First-principles data

[r²SCAN+U] orthorhombic V2O5 (Pmmn): enthalpy of formation = -2.3 eV/atom [measured: formation enthalpy = -1600 kJ/mol (298 K)]
[HSE] Ca3Zr2O7 (Cmcm): calculated smallest direct gap = 5.04 eV
[r²SCAN] Hf2Fe3Si (P6_3/mmc): net magnetization = 0.7 μB per atom
[r²SCAN+rVV10] Li2AgF3 (P-3m1): incompressibility = 82 GPa
[r²SCAN] NaAlSe2 (I4/mcm): shear elastic modulus = 12 GPa, modulus of elasticity = 32 GPa
[r²SCAN] Co13Pt3 (Amm2): enthalpy of formation = 0.0 eV/atom
[AMSET (on r²SCAN's bands)] ordered Mg0.5Zn0.5Te (Pmn2_1), light: 450, lifetime: 1, gap: G0W0, bands: semilocal: μe in the photovoltaic cell = 325.9 cm²/Vs, hole drift mobility in the PV cell = 38.4 cm²/Vs
[r²SCAN] MnV2O4 (Fd-3m): incompressibility = 177 GPa
[r²SCAN] (001) Ca(SCN)2 surface (C2/c): surface energy = 0.2 J/m²
[r²SCAN] SrPtGa (Pnma), non-spin-polarized: density ρ = 8.92 g/cc, crystal binding energy relative to isolated atoms = 4.31 eV/atom, DOS(EF) = 0.767 per eV per atom
[r²SCAN] HfTa2B6 (P6/mmm): shear elastic modulus = 232 GPa, modulus of elasticity = 552 GPa
[HSE] Bi6Cr2O15 (Ccc2): enthalpy of formation = -1.3 eV/atom
[the RPA on formation and cohesion (on r²SCAN's orbitals)] rock-salt NaCl: E_coh (RPA) = 3.23 eV/atom, E_f (RPA) = -2.15 eV/atom [measured: cohesive energy = 3.31 eV per atom (NaCl structure), formation enthalpy = -413 kJ/mol, or -2.14 eV/atom (NaCl type, 298 K)]
[r²SCAN] orthorhombic RhGe: incompressibility = 169 GPa
[r²SCAN] (100) TaV5C4 surface (C2/m): surface energy = 2.1 J/m²
[r²SCAN] Co5SiB2 (I4/mcm), (111) surface: surface energy = 2.5 J/m²
[r²SCAN+U] SrFe2O4 (P2_1/c): max. atomic moment = 3.69 μ_B, μ_0M_s = 0.00 T, magnetic energy difference ΔE = E_other − EFM (lowest-energy other order) = -272 meV per magnetic atom
[a thermal average over PBEsol's bands (fitted to HSE06's)] CdSnP2 chalcopyrite, carriers: electrons: electron conductivity mass m*c from the HSE06 band structure = 0.093 m₀
[r²SCAN] Heusler Co2MnSi: volume = 11 Å3/atom [measured: volume = 11.09 Å³/atom (diffraction)]
[r²SCAN] HfCoGa5 (P4/mmm): incompressibility = 122 GPa
[derived from diffusion Monte Carlo on cohesion (with LDA's fixed nodes) and from the RPA on formation and cohesion (on r²SCAN's orbitals)] Ba3Sr4O7 (Immm): RPA underestimate of E_coh = 0.22 eV/atom
[r²SCAN] (130) CaNi2O4 surface (Cmcm): WF = 4.2 eV
[HSE] Rb2Ba2O3 (C2/m): calculated smallest direct gap = 2.48 eV
[diffusion Monte Carlo on cohesion (with LDA's fixed nodes)] Mg2P2Se6 (R-3): DMC cohesive energy = 3.26 eV/atom
[r²SCAN+rVV10] Hf3GeO8 (I-42m): net magnetization = 0.0 μB per atom
[r²SCAN+DMFT at 600 K with a fixed double counting, paramagnetic] Ti4In2C (I4_1/amd): DMFT gap in the paramagnetic phase = 0.0 eV, ratio of the DMFT effective mass to the band mass = 1.31, DMFT Sommerfeld coefficient per mole of formula units = 23.2 mJ/(mol K²), largest DMFT instantaneous on-site magnetic moment (z component) = 1.61 μ_B, largest long-lived local moment along one axis in paramagnetic DMFT = 0.27 μ_B
[r²SCAN] TiNiPt6 (P4/mmm), (101) surface: surface energy = 2.2 J/m²
[r²SCAN] Bi4Mn3ScO12 (C2): K = 99 GPa, shear elastic modulus = 59 GPa, modulus of elasticity = 148 GPa
[r²SCAN] Mn3Co4Al (I4/mmm): max. atomic moment = 3.01 μ_B, μ_0M_s = 1.54 T, spin polarization ratio at the Fermi energy (absolute value) = 89 %, magnetic energy difference ΔE = E_other − EFM (lowest-energy other order) = 95 meV per magnetic atom
[the RPA on a reaction (on r²SCAN's orbitals, with some energies from r²SCAN)] Cu5S4 (I-42m) (remark: from its rivals): mean discharge potential against lithium with a lower cut-off of 0.05 V from the random-phase approximation (RPA) = 1.61 V
[G₀W₀@r²SCAN] Ba2LuNbO6 (Fm-3m): lowest direct r2SCAN+G0W0 bandgap = 4.93 eV, direct QP gap minus fundamental QP gap (G_0W_0 from r2SCAN) = 0.00 eV
[r²SCAN] NdMgNi4H7 (F-43m): enthalpy of formation = -0.3 eV/atom